{"formula": "PdPtSbBi", "sg": "P3m1", "case": "shear strain of +3.6% between the [11-20] and [0001] directions", "xc": "DFT-PBE", "computed energy band gap [eV]": 0.00}
{"formula": "WMoS3Se", "sg": "P3m1", "case": "+1.5% uniaxial strain along [1-100]", "xc": "PBE+D3(BJ)", "volume [A^3/atom]": 18.1}
{"formula": "Pt2MoSi3", "sg": "Pmc21", "xc": "DFT (r2SCAN)", "density of states N(E) averaged over approximately EF ± 0.4 eV [states/eV per atom]": 0.204}
{"formula": "Ni3CoHf2Si4", "sg": "C222", "case": "-3% axial strain along [100] at fixed cross-section", "xc": "DFT-PBEsol", "magnetization M [μB per atom]": 0.05}
{"formula": "NaMoCs2F6", "sg": "Fm-3m", "case": "+1.2% biaxial strain parallel to (111)", "xc": "HSE06@PBE", "computed energy band gap [eV]": 4.17}
{"formula": "BAl2N3", "sg": "P63mc", "xc": "DFT (r2SCAN)", "remark": "without LO-TO splitting", "highest phonon wavenumber at q = 0 (without LO–TO splitting) [1/cm]": 1186}
{"formula": "SnSi5C6", "sg": "Pm", "case": "biaxially strained by +1.5% in the (001) plane, cell otherwise fixed", "xc": "GFN1-xTB (tight binding)", "me* [m_0]": 0.43}
{"formula": "LiInO", "sg": "C2/m", "xc": "SevenNet-0 (machine-learned potential)", "volume [A^3/atom]": 16.8}
{"formula": "NiFe2Mn", "sg": "C2/m", "case": "biaxially strained by +2% in the (001) plane, cell otherwise fixed", "xc": "DFT-PBEsol", "remark": "doubtful", "average nearest-neighbor distance [Å]": 2.454, "d_min(Ni–first shell) [Å]": 2.459, "largest Ni–ligand distance in the first coordination shell [Å]": 2.502}
{"formula": "NiSi3P4", "sg": "I-42m", "case": "at 2 GPa", "xc": "DFT (r2SCAN)", "volume [A^3/atom]": 17.0, "experiment": "NiSi3P4 (I-42m) at ambient pressure: volume 17.22 Å³/atom (diffraction)"}
{"formula": "SnSe", "case": "two-dimensional (2D) nanosheet", "xc": "RPBE", "CBM depth below vacuum [eV]": 3.23}
{"formula": "cubic Mg2Ge", "case": "at 2 GPa", "xc": "DFT-PBE", "remark": "doubtful: the gap is so narrow that the bands may be crossed or inverted", "computed energy band gap [eV]": 0.10, "experiment": "Mg2Ge (Fm-3m) at ambient pressure: band gap 0.57 eV"}
{"formula": "VGaC2", "sg": "P3m1", "case": "+2% biaxial strain parallel to (0001)", "xc": "DFT-PBE", "length of lattice vector a [Å]": 3.372, "cell length c [Å]": 15.65, "ρ_calc [g cm⁻³]": 4.677, "average nearest-neighbor distance [Å]": 1.946, "d_min(V–first shell) [Å]": 1.794, "largest V–ligand distance in the first coordination shell [Å]": 2.035}
{"formula": "Mn3Co3In2", "sg": "P-4m2", "xc": "DFT-PBEsol", "magnetization M [μB per atom]": 1.73}
{"formula": "AlYO3", "sg": "R32", "xc": "DFT-PBE", "E_f [eV/atom]": -3.11, "experiment": "AlYO3 (perovskite, Pnma): formation enthalpy -1813.4 kJ/mol (298 K)"}
{"formula": "ZnSnS2", "sg": "Pm", "case": "uniaxial strain ∥ [100]: +2%", "xc": "rVV10", "strain energy Es [meV per atom]": 0.535, "axial stress under uniaxial loading (tensile positive) [GPa]": 0.319}
{"formula": "ZrNb5", "sg": "P2/m", "xc": "DFT-PBE", "remark": "without LO-TO splitting", "highest phonon wavenumber at q = 0 (without LO–TO splitting) [1/cm]": 169}
{"formula": "zinc blende CuBr", "case": "+2% biaxial strain parallel to (001)", "xc": "GFN1-xTB (tight binding)", "volume [A^3/atom]": 24.7, "experiment": "unstrained CuBr (F-43m): volume 23.03 Å³/atom (diffraction)"}
{"formula": "FePb2B2O6", "sg": "P21/c", "xc": "PBE+U", "max. atomic spin moment ms [μB]": 3.750}
{"formula": "β-Sn", "xc": "DFT-PBEsol", "lowest optical phonon frequency at Γ (imaginary shown as negative) [1/cm]": 42.55}
{"formula": "MoSe2", "case": "two-dimensional (2D) nanosheet, -3% equibiaxial in-plane strain", "xc": "Stillinger-Weber (force field)", "lowest optical phonon frequency at Γ (imaginary shown as negative) [1/cm]": 167.0}
{"formula": "Hf2SnSiO8", "sg": "I-4m2", "xc": "DFT-PBE", "volume [A^3/atom]": 12.3}
{"formula": "Bi2S3", "case": "two-dimensional (2D) nanosheet, +1.5% uniaxial strain along the shortest lattice vector", "xc": "PBE+D3", "me* [m_0]": 0.15}
{"formula": "CuCrTe2", "sg": "P-4m2", "case": "+2% uniaxial strain along [100]", "xc": "SevenNet-0 (machine-learned potential)", "volume [A^3/atom]": 28.1}